Computed values

PBEsol predicts that PbGe3O8 (C2/m, monoclinic) has an electron band mass of 0.16 m0. SevenNet-l3i5 (machine-learned potential) gives SrMg5Bi4 (P-3m1, trigonal) a volume of 31.0 Å^3/atom. rMGGAC predicts that Ag2PdF3Br (Amm2, orthorhombic) (in the K2PdF3Br lattice) has a theoretical min. direct gap of 1.469 eV. r2SCAN gives Rh4CuAl3 (R-3m, rhombohedral) (+1% [1-100] uniaxial strain, lateral dimensions fixed) an avg. NN distance rNN of 2.550 Å, a minimum first-shell coordination distance d_min of Al of 2.533 Å and a distance from aluminum to the furthest atom in its first coordination sphere of 3.015 Å. GW (G0W0@PBEsol) predicts that Al7PAs2Sb4 (R3m, rhombohedral) (2 GPa) has a theoretical energy band gap of 1.21 eV. HSE06 gives LiVC2O6 (R-3) a theoretical energy band gap of 3.12 eV. vdW-DF-cx gives bromoform (CHBr3) (P63, hexagonal) (8 GPa) (remark: doubtful) a reciprocal of the direction-averaged inverse hole effective mass of 0.778 m0. HSE06 gives ordered Ta0.5Nb1.5RuSi2 (Cm, monoclinic) an E_f of -0.75 eV/atom. PET-OMat-S (machine-learned potential) gives Ge5Si4C (Imm2) (at 2.5 GPa) a volume of 19.1 Å^3/atom. HSE06 gives CoNiInSb (Pmma, orthorhombic) ((100) plane strained biaxially by -1.5%) a theoretical energy band gap of 0.00 eV. r2SCAN gives Pr2Zr2O5S2 (I4/mmm, tetragonal) (10 GPa) a largest on-site spin moment of 1.858 μ_B. r2SCAN gives Cs2MgPb (Cmcm, orthorhombic) a volume of 49.0 Å^3/atom. r2SCAN50 gives Y4S3O4 (Amm2, orthorhombic) (4.5 GPa) a theoretical energy band gap of 5.95 eV. MACE-MPA-0 (machine-learned potential) gives TiMnCo4 (F-43m, cubic) a volume of 12.3 Å^3/atom. In experiments on C18H8N4O2 (C2/m) at ambient pressure, the volume is 10.04 Å³/atom (296 K, diffraction). MACE-MPA-0+D3(BJ) (machine-learned potential) gives C18H8N4O2 (C2/m) (at 4 GPa) a volume of 8.7 Å^3/atom. rev-vdW-DF2 predicts that B2S2O9 (C2, monoclinic) (3 GPa) has a volume of 9.9 Å^3/atom. TM predicts that FeIrPtGa (F-43m, cubic) has a D(E) averaged from about 0.2 eV below to about 0.2 eV above EF of 0.843 states/eV per atom, a mean magnitude of the group velocity on the Fermi surface of 2.470 10⁵ m/s, a spin polarization near the Fermi level of -62.28 % and a largest on-site spin moment of 3.049 μ_B. LDA gives NaCu2VS4 (P-42m, tetragonal) (+2.4% [110] uniaxial strain, lateral dimensions fixed) (remark: doubtful) a reciprocal of the direction-averaged inverse hole effective mass of 0.821 m0. MACE-MPA-0 (machine-learned potential) predicts that Co3AgAl4 (Im-3m, cubic) has a Hill shear modulus of 81.67 GPa, a polycrystalline Young's modulus (Hill) of 209.9 GPa, a C11 of 229.7 GPa, a C12 of 129.1 GPa, a C44 of 113.0 GPa and a VRH Poisson's ratio of 0.285. HSEsol gives Co3GeO4 (I-42m, tetragonal) a theoretical energy band gap of 0.00 eV. HSE06 predicts that HgGa6Al (P4/mmm) (at 10 GPa) has a theoretical energy band gap of 0.00 eV. PBEsol gives ordered YSi0.5Ge0.5 (Amm2, orthorhombic) a D(E) averaged from about 0.2 eV below to about 0.2 eV above EF of 0.493 states/eV per atom, a mean magnitude of the group velocity on the Fermi surface of 4.527 10⁵ m/s, a Hill shear modulus of 64.29 GPa, a polycrystalline Young's modulus (Hill) of 156.5 GPa, a VRH Poisson's ratio of 0.217 and a vL (polycrystal) of 5.754 km s⁻¹. PBEsol predicts that Cd5Hg3S8 (P3m1) (P3m1 order with 25% unlike pairs) has a volume of 25.0 Å^3/atom. r2SCAN gives palmierite-type Ba3Nb2O8 (R-3m) an E_f of -3.22 eV/atom. PBEsol predicts that BaPtO3 (Cmcm, orthorhombic) has a volume of 13.5 Å^3/atom. HSE06 gives Ir2In5 (C2/c, monoclinic) a volume of 20.5 Å^3/atom. PBEsol predicts that Ba3SrNi4O8 (Imm2) (-1% uniaxial strain along [001]) has a strain energy of 0.709 meV per atom and a uniaxial stress (tension positive) of -1.356 GPa. Experiment gives Fe3Ge (P63/mmc) a volume of 12.21 Å³/atom (diffraction). r2SCAN predicts that L12 Fe3Ge (remark: doubtful) has a volume of 12.4 Å^3/atom. Tersoff (force field) predicts that GeSi5 (P3m1, trigonal) has a volume of 20.4 Å^3/atom. LDA gives SrCoHgGa2 (P4/mmm, tetragonal) (remark: doubtful) a refractive index at 589 nm of 4.227. As measured, PdSe2 (distorted pyrite-type orthorhombic, Pbca) has a band gap of 0.4 eV. HSE06+D3(BJ) gives monoclinic PdSe2 a theoretical energy band gap of 0.59 eV. vdW-DF-C09 gives Mg3HgZnSe5 (R3m) (remark: doubtful: it includes the strain energy of another functional's geometry) an E_f of -0.92 eV/atom.